Simulation summary

Calculations on a (100)-oriented surface of orthorhombic PtRh₂ (Pnma) (10.8 Å film) with HSE yield a calculated Eg of 0.0 eV. With r²SCAN, we obtain for a (100)-oriented surface of monoclinic Ir₂Ca₃B (C2/c) (9.0 Å film) a calculated Eg of 0.0 eV. Calculations on a slab model of the (100) surface of AlMn (about 8 Å thick (on the ordered crystal's own axes), with In for the outermost Al) with HSE yield a calculated Eg of 0.0 eV. As measured, SbAgSe2 (Fm-3m) has a band gap of 0.58 eV (298 K). With LDA, we obtain for rhombohedral SbAgSe₂ (R3̄m) a calculated Eg of 0.0 eV. Calculations on HfTiZr2O2 (Pm) with HSE yield a calculated Eg of 0.0 eV. With HISS, we obtain for the (010) surface of Cu2Ni3Sn2 (Cm) (5.8 Å film) a calculated Eg of 0.0 eV. Calculations on Mg2SbAsTe4Br2 (Cm) with evGW0@r²SCAN yield a calculated Eg of 1.9 eV. As measured, bulk HgSe (F-43m) has a band gap of 0.0 eV (zero-gap material). With HISS+SOC, we obtain for the (100) surface of HgSe (Pmmn) (4.3 Å film) a calculated Eg of 2.4 eV. With HSE, we obtain for a free-standing 2D crystal of orthorhombic PbCN₂ (Pnma) (2 layers) a calculated Eg of 2.8 eV. Calculations on a (001)-oriented surface of orthorhombic BiZr₂Sc (Cmcm) (8.5 Å film) with r²SCAN yield a calculated Eg of 0.0 eV. With HSE, we obtain for a (010)-oriented surface of monoclinic Al₃GaN₂P₂ (Cm) (6.9 Å film) a calculated Eg of 2.4 eV. With r²SCAN+rVV10, we obtain for tetragonal NiRhCaSi₂ (I4̄m2) a calculated Eg of 0.0 eV. Experimentally, IrP2 (P21/c) has an optical gap of 1.0 eV (arsenopyrite, powder, 295 K, approximate, diffuse reflectance). With CAM-B3LYP, we obtain for monoclinic IrP₂ (P2₁/c) a calculated Eg of 3.9 eV. Calculations on a slab model of the (100) surface of Fe₄LuGe₂ (about 10 Å thick, with Pb for the outermost Ge) with GGA-PBEsol yield a calculated Eg of 0.0 eV. With rVV10, we obtain for a sheet of Zr3TiS8 (R-3m) (1 layer) a calculated Eg of 0.7 eV. Calculations on a (010)-oriented surface of monoclinic GaCa₂GeAs (P2₁/m) (8.3 Å film) with HSE12 yield a calculated Eg of 0.5 eV. With HISS, we obtain for a (110)-oriented surface of monoclinic PdIrSi₂ (P2₁/m) (8.8 Å film) a calculated Eg of 0.0 eV. With PBEsol+DMFT, we obtain for PtV2Se6 (C2/m) a calculated Eg of 0.0 eV. Calculations on tetragonal Al₅CuPtCo (P4mm) with HSE12s yield a calculated Eg of 0.0 eV. As measured, bulk GaSb (zinc blende, F-43m) has a band gap of 0.73 eV (300 K, direct). Calculations on a (0001)-oriented surface of rhombohedral GaSb (R3̄m) (14.2 Å film) with GGA-PBEsol yield a calculated Eg of 0.0 eV. Calculations on Ti5WZn2 (I4/mmm) with HSE yield a calculated Eg of 0.0 eV. When Nd2O2S (P-3m1) is measured, the optical gap is 4.28 eV (at an unstated temperature). With HSE, we obtain for Nd2O2S (P-3m1) a calculated Eg of 3.5 eV. With HSE12, we obtain for triclinic In₅As₂P₂Sb (P1) a calculated Eg of 0.9 eV. With HSE, we obtain for Sc5CoAg4 (P4/mmm) a calculated Eg of 0.0 eV.